At the HSE06 level, Br-site Cl in trigonal RbMgSbBr<sub>6</sub> in P312, No. 149 (2.78% Cl) shows a computed widest gap near the Fermi level of 3.789 eV and a computed gap between filled and empty levels of 3.789 eV.
At the HSE06 level, rhombohedral In<sub>2</sub>GaP<sub>3</sub> in R3, No. 146 shows a computed widest gap near the Fermi level of 1.497 eV and a computed gap between filled and empty levels of 1.497 eV.
According to HISS, O-site P (site 4 of 4) in monoclinic SrAl<sub>4</sub>O<sub>7</sub> in C2/c, No. 15 (1 in 14) has a computed widest gap near the Fermi level of 2.544 eV, a computed gap between filled and empty levels of 2.544 eV, a net spin moment of the cell of 1 μB and a largest spin moment on one atom of 0.420 μB. In experiments on SrAl4O7 (C2/c), the optical gap is 5.11 eV (powder, doped with 15% Dy3+, combustion synthesis, UV absorption).
At the HSE06+D3(BJ) level, orthorhombic NaH<sub>3</sub>O<sub>2</sub> in Pbca, No. 61 shows a computed widest gap near the Fermi level of 6.079 eV and a computed gap between filled and empty levels of 6.079 eV.
According to PBEsol, Zn substituting for W in tetragonal WO3 in P4/ncc (1 in 8) (remark: doubtful: the cell isn't fully relaxed) has a computed widest gap near the Fermi level of 1.509 eV and a computed gap between filled and empty levels of 0.000 eV. As measured, undoped WO3 (P21/c) has a band gap of 2.72 eV.
At the HSE06 level, Y-site Lu in rhombohedral Y<sub>6</sub>IrO<sub>12</sub> in R-3, No. 148 (1 in 12) shows a computed widest gap near the Fermi level of 2.823 eV, a computed gap between filled and empty levels of 2.184 eV, a net spin moment of the cell of 6 μB and a largest spin moment on one atom of 1.301 μB.
According to optB88-vdW, trigonal Hf<sub>2</sub>SnS<sub>4</sub>Se<sub>2</sub> in P3m1, No. 156 has a computed widest gap near the Fermi level of 0.583 eV and a computed gap between filled and empty levels of 0.583 eV.
At the LDA level, Ca substituting for Ga (site 2 of 2) in SrGa4O7 in C2/c (1 in 8) shows a computed widest gap near the Fermi level of 2.549 eV and a computed gap between filled and empty levels of 0.000 eV.
According to HSE06, InGa5P3Sb3 in P1 has a computed widest gap near the Fermi level of 0.359 eV and a computed gap between filled and empty levels of 0.359 eV.
At the r2SCAN level, Si-site P (site 2 of 13) in rhombohedral GeSi<sub>13</sub> in R3m, No. 160 (2.56% P) shows a computed widest gap near the Fermi level of 0.500 eV and a computed gap between filled and empty levels of 0.000 eV.
According to DD-RSH-CAM, a neutral interstitial H atom in rhombohedral ScF<sub>3</sub> in R-3c, No. 167 (32-atom cell) has a computed widest gap near the Fermi level of 9.422 eV, a computed gap between filled and empty levels of 9.422 eV, a net spin moment of the cell of 1 μB and a largest spin moment on one atom of 0.389 μB.
At the PBEsol level, S substituting for O (next to 1 Zn) in Sr2ZnO3 in Immm (1 in 15) shows a computed widest gap near the Fermi level of 1.136 eV and a computed gap between filled and empty levels of 1.136 eV.
According to HSE06, S-site O in tetragonal CuAlS<sub>2</sub> in P-4m2, No. 115 (1 in 32) has a computed widest gap near the Fermi level of 2.689 eV and a computed gap between filled and empty levels of 2.689 eV. As measured, undoped CuAlS2 (I-42d) has a band gap of 3.6 eV (direct).
At the M08-SO level, rhombohedral CdCN<sub>2</sub> in R-3m, No. 166 shows a computed widest gap near the Fermi level of 5.969 eV and a computed gap between filled and empty levels of 5.969 eV.
At the DD-r2SCANH level, a neutral vacant F site (site 2 of 6) in triclinic K<sub>2</sub>AsHF<sub>6</sub> in P1, No. 1 (30-atom cell) shows a computed widest gap near the Fermi level of 6.396 eV, a computed gap between filled and empty levels of 6.396 eV, a net spin moment of the cell of 1 μB and a largest spin moment on one atom of 0.450 μB.
At the HSE06 level, FePO4 in P-1 shows a computed widest gap near the Fermi level of 4.119 eV, a computed gap between filled and empty levels of 4.119 eV and a largest spin moment on one atom of 4.097 μB. In the lab, FePO4 (Pnma) shows an ordered moment of 4.15 μB (for Fe, at 2 K, by neutron diffraction, on a powder).